Within PBE+D3, MgZnO2 (P3m1) (+1.5% biaxial strain in the (0001) plane) is found to have a mean electronic dielectric constant ε<sub>∞</sub> of 3.766.
Within PBE+U, tetragonal Ba<sub>2</sub>CaMoO<sub>6</sub> (I4/m) is found to have a mean electronic dielectric constant ε<sub>∞</sub> of 4.755, a long-wavelength refractive index n<sub>∞</sub> averaged over polarisation directions of 2.181 and a birefringence Δn (n<sub>e</sub> − n<sub>o</sub>) of 0.013.
Within PBE, monoclinic CdHg<sub>2</sub>Te<sub>3</sub> (C2) (+3% uniaxial strain along [100], other dimensions held) (remark: doubtful) is found to have a mean electronic dielectric constant ε<sub>∞</sub> of 11.28 and a long-wavelength refractive index n<sub>∞</sub> averaged over polarisation directions of 3.359.
Within PBE, cubic boron nitride (F-43m) is found to have a mean electronic dielectric constant ε<sub>∞</sub> of 4.535, a long-wavelength refractive index n<sub>∞</sub> averaged over polarisation directions of 2.130 and a birefringence Δn (n<sub>e</sub> − n<sub>o</sub>) of 0.000. In the lab, it shows an electronic permittivity of 4.5 (zincblende) and a refractive index of 2.117 (zincblende, nominally at 540-590 nm). In the lab, BN (hexagonal layered (hBN), P63/mmc) shows a size of the birefringence of 0.9 (single crystal, at 250 nm, optically negative, imaging spectroscopic ellipsometry).
Within PBEsol, BP (F-43m) (on the lattice of BAs) is found to have a mean electronic dielectric constant ε<sub>∞</sub> of 9.543. Experimentally, unstrained BP (zinc-blende, F-43m) has an electronic permittivity of 8.2.
trigonal ordered In<sub>0.5</sub>Al<sub>0.5</sub>N (P3m1) (at 10 GPa) was studied in PBEsol (remark: doubtful), where its mean electronic dielectric constant ε<sub>∞</sub> equals 6.081 and its long-wavelength refractive index n<sub>∞</sub> averaged over polarisation directions equals 2.466.
Within r2SCAN, LiAgF2 (Pmn21) is found to have a mean electronic dielectric constant ε<sub>∞</sub> of 2.750 and a long-wavelength refractive index n<sub>∞</sub> averaged over polarisation directions of 1.658.
Within PBEsol, orthorhombic ordered GaP<sub>0.6</sub>As<sub>0.4</sub> (Imm2) (remark: doubtful) is found to have a mean electronic dielectric constant ε<sub>∞</sub> of 11.70 and a long-wavelength refractive index n<sub>∞</sub> averaged over polarisation directions of 3.420.
rhombohedral B<sub>4</sub>AlNAs<sub>4</sub> (R3m) (on the lattice of B4AlNP4) was studied in PBEsol (remark: doubtful), where its mean electronic dielectric constant ε<sub>∞</sub> equals 8.836 and its long-wavelength refractive index n<sub>∞</sub> averaged over polarisation directions equals 2.973.
Within PBEsol, orthorhombic CaCl2 (Pnnm) is found to have a mean electronic dielectric constant ε<sub>∞</sub> of 2.784 and a long-wavelength refractive index n<sub>∞</sub> averaged over polarisation directions of 1.669. As measured, CaCl2 (Pnnm) has a refractive index of 1.605 (hydrophilite, at 589 nm).
rutile magnesium fluoride (started as rutile) was studied in PBE, where its mean electronic dielectric constant ε<sub>∞</sub> equals 2.019, its long-wavelength refractive index n<sub>∞</sub> averaged over polarisation directions equals 1.421 and its birefringence Δn (n<sub>e</sub> − n<sub>o</sub>) equals 0.014. Experiment gives it an electronic permittivity of 1.91 (rutile), a refractive index of 1.35 (at 4300 nm, Irtran-1) and a size of the birefringence of 0.012 (single crystal, green light, optically positive).
Within PBE, trigonal GaBiO<sub>4</sub> (P3<sub>1</sub>21) (remark: doubtful) is found to have a mean electronic dielectric constant ε<sub>∞</sub> of 5.054 and a long-wavelength refractive index n<sub>∞</sub> averaged over polarisation directions of 2.248.
Ga4InN5 (R-3m) was studied in PBEsol (remark: doubtful), where its mean electronic dielectric constant ε<sub>∞</sub> equals 8.804 and its long-wavelength refractive index n<sub>∞</sub> averaged over polarisation directions equals 2.967.
Within PBE, tetragonal Ag<sub>2</sub>AlGaSe<sub>4</sub> (I-4) (remark: doubtful) is found to have a mean electronic dielectric constant ε<sub>∞</sub> of 8.320.
α-silver orthovanadate was studied in PBEsol (remark: doubtful), where its mean electronic dielectric constant ε<sub>∞</sub> equals 7.007 and its long-wavelength refractive index n<sub>∞</sub> averaged over polarisation directions equals 2.647.
Within PBE, cubic potassium tantalate (Pm-3m) (-4.5% uniaxial strain along [111]) is found to have a mean electronic dielectric constant ε<sub>∞</sub> of 5.496, a long-wavelength refractive index n<sub>∞</sub> averaged over polarisation directions of 2.344 and a birefringence Δn (n<sub>e</sub> − n<sub>o</sub>) of -0.047. In the lab, unstrained KTaO3 (Pm-3m) shows an electronic permittivity of 4.3 (single crystal, infrared reflectivity) and a refractive index of 2.152 (single crystal, refractive index at 1539 nm).
Within PBE+D3(BJ), Sb2Te2ClI (P3m1) (remark: doubtful) is found to have a mean electronic dielectric constant ε<sub>∞</sub> of 12.85 and a long-wavelength refractive index n<sub>∞</sub> averaged over polarisation directions of 3.585.
Within PBEsol+D3(BJ), orthorhombic lithium phosphate (Pmn2<sub>1</sub>) (on the lattice of Li3VO4) is found to have a mean electronic dielectric constant ε<sub>∞</sub> of 2.516 and a long-wavelength refractive index n<sub>∞</sub> averaged over polarisation directions of 1.586. Experiment gives unstrained Li3PO4 (Pmn21) a refractive index of 1.55 (at 589 nm, least principal value, optical mineralogy).
cubic aluminum nitride (F-43m) was studied in LDA, where its mean electronic dielectric constant ε<sub>∞</sub> equals 4.559, its long-wavelength refractive index n<sub>∞</sub> averaged over polarisation directions equals 2.135 and its birefringence Δn (n<sub>e</sub> − n<sub>o</sub>) equals 0.000. As measured, it has an electronic permittivity of 4.2 (zinc blende). As measured, AlN (wurtzite, P63mc) has a refractive index of 2.2 (300 K).
tetragonal zirconium oxysulfide (P4/nmm) was studied in PBE (remark: doubtful), where its mean electronic dielectric constant ε<sub>∞</sub> equals 10.26 and its long-wavelength refractive index n<sub>∞</sub> averaged over polarisation directions equals 3.203.
TiSiC2 (P3m1) was studied in PBEsol (remark: doubtful), where its mean electronic dielectric constant ε<sub>∞</sub> equals 15.33 and its long-wavelength refractive index n<sub>∞</sub> averaged over polarisation directions equals 3.915.
Within r2SCAN, monoclinic Ca<sub>2</sub>VN<sub>3</sub> (C2/c) is found to have a mean electronic dielectric constant ε<sub>∞</sub> of 6.359 and a long-wavelength refractive index n<sub>∞</sub> averaged over polarisation directions of 2.522.
Within r2SCAN, B3 aluminum phosphide is found to have a mean electronic dielectric constant ε<sub>∞</sub> of 7.325, a long-wavelength refractive index n<sub>∞</sub> averaged over polarisation directions of 2.706 and a birefringence Δn (n<sub>e</sub> − n<sub>o</sub>) of 0.000. In the lab, it shows an electronic permittivity of 7.4 (cubic) and a refractive index of 3.027 (zincblende, 300 K).
monoclinic Zr<sub>2</sub>As<sub>3</sub>PS<sub>12</sub> (Pm) (+0.75% shear strain between [001] and [010]) was studied in PBE (remark: doubtful), where its mean electronic dielectric constant ε<sub>∞</sub> equals 7.032 and its long-wavelength refractive index n<sub>∞</sub> averaged over polarisation directions equals 2.652.
Within r2SCAN, hexagonal tungsten disulfide (P6<sub>3</sub>/mmc) is found to have a mean electronic dielectric constant ε<sub>∞</sub> of 11.19 and a long-wavelength refractive index n<sub>∞</sub> averaged over polarisation directions of 3.345. Measurements on it find a refractive index of 3.75 (at 1550 nm, in the basal plane, spectroscopic ellipsometry). Measurements on WS2 (3R, R3m) find an electronic permittivity of 6.8 (along c, from reflectance at 0.83 um, at liquid-nitrogen temperature).
AgAlO2 (R-3m) was studied in PBEsol, where its mean electronic dielectric constant ε<sub>∞</sub> equals 5.643, its long-wavelength refractive index n<sub>∞</sub> averaged over polarisation directions equals 2.376 and its birefringence Δn (n<sub>e</sub> − n<sub>o</sub>) equals 0.238.
wurtzite beryllium telluride (-1.5% biaxial strain in the (0001) plane) was studied in r2SCAN, where its mean electronic dielectric constant ε<sub>∞</sub> equals 6.956. As measured, unstrained BeTe (F-43m) has an electronic permittivity of 6.9.
rutile ZnF2 (P42/mnm) was studied in AM05, where its mean electronic dielectric constant ε<sub>∞</sub> equals 2.540, its long-wavelength refractive index n<sub>∞</sub> averaged over polarisation directions equals 1.594 and its birefringence Δn (n<sub>e</sub> − n<sub>o</sub>) equals 0.033. When it is measured, the refractive index is 1.497 (rutile, single crystal).
Within LDA, B1 sodium iodide is found to have a mean electronic dielectric constant ε<sub>∞</sub> of 3.632, a long-wavelength refractive index n<sub>∞</sub> averaged over polarisation directions of 1.906 and a birefringence Δn (n<sub>e</sub> − n<sub>o</sub>) of 0.000. In experiments on it, the electronic permittivity is 2.91 (NaCl structure, square of refractive index) and the refractive index is 1.85 (emission peak 415 nm).
Within PBEsol, zinc-blende cadmium sulfide (F-43m) (+0.75% biaxial strain in the (111) plane) (remark: doubtful) is found to have a mean electronic dielectric constant ε<sub>∞</sub> of 6.505 and a long-wavelength refractive index n<sub>∞</sub> averaged over polarisation directions of 2.550. As measured, unstrained CdS (hawleyite, F-43m) has a refractive index of 2.5 (at 589 nm). As measured, unstrained CdS (zincblende, F-43m) has an electronic permittivity of 5.27.
ScIn3N4 (P-43m) was studied in PBEsol (remark: doubtful), where its mean electronic dielectric constant ε<sub>∞</sub> equals 7.476 and its long-wavelength refractive index n<sub>∞</sub> averaged over polarisation directions equals 2.734.
Within PBE, hexagonal PbCdSSe (P6<sub>3</sub>mc) (remark: doubtful) is found to have a mean electronic dielectric constant ε<sub>∞</sub> of 8.293 and a long-wavelength refractive index n<sub>∞</sub> averaged over polarisation directions of 2.880.